Computed values

Within r2SCAN meta-GGA, trigonal NaAgCdSe₂ (P3m1, No. 156) is found to have a volume of 24.2 Å³ per atom.
In experiments on Cu3Nb2O8 (P-1), the band gap is 2.5 eV (film, 145 nm, 295 K, UV-vis absorption edge). Within PBEsol+DMFT at 600 K with no U on the anions, paramagnetic, triclinic Cu₃Nb₂O₈ (P1̄, No. 2) (double counting: following, bands: pbesol, kelvin: 600) is found to have a paramagnet's gap by DMFT of 1.5 eV, a paramagnet's largest lasting local moment along one axis by DMFT of 0.77 μB and a largest instantaneous local moment along one axis by DMFT of 0.905 μB.
Within the RPA on the bulk modulus (on r2SCAN's orbitals), tetragonal CuCd₂GaTe₄ (I4̄, No. 82) is found to have a bulk modulus by the RPA of 51.8 GPa.
tetragonal Li₄RuH₅(112) surface (I4/m, No. 87) was studied in r2SCAN meta-GGA, where its surface energy equals 0.64 J/m².
Within r2SCAN+rVV10, Sc2SnN (P63/mmc) is found to have a formation energy of -1.47 eV per atom.
Within r2SCAN meta-GGA, monoclinic RaMo₂TeO₉ (P2₁, No. 4) is found to have a theoretical band gap of 3.15 eV.
triclinic AsTeSe₂ (P1, No. 1) was studied in r2SCAN meta-GGA, where its shear modulus equals 3 GPa and its Young's modulus equals 8 GPa.
Within r2SCAN meta-GGA, orthorhombic Ti₃Mo₃B₄(031) surface (Amm2, No. 38) is found to have a surface energy of 3.27 J/m².
Within HSE06 hybrid DFT, monoclinic HfVO₄ (C2/m, No. 12) (remark: the magnetic order is undecided) is found to have a magnetic moment of 0.00 μB per atom.
Within diffusion Monte Carlo on cohesion (with LDA's fixed nodes), trigonal CaZn₂P₂ (P3̄m1, No. 164) is found to have a cohesive energy by diffusion Monte Carlo of 2.92 eV per atom.
Within r2SCAN meta-GGA, the (11-20) surface of VGe2 (P6222) is found to have a surface energy of 1.29 J/m².
monoclinic BaAlBO₄ (Cm, No. 8) was studied in diffusion Monte Carlo on cohesion (with LDA's fixed nodes), where its cohesive energy by diffusion Monte Carlo equals 6.30 eV per atom.